Simulation summary

| Formula | Space group | System | Method | Volume [Å³ per atom] | observed |
|---|---|---|---|---|---|
| ruthenium(IV) oxide | #136 | +3% biaxial strain in the (110) plane | LDA | 10.5 | unstrained RuO2 (P42/mnm): volume = 10.46 Å³/atom (diffraction) |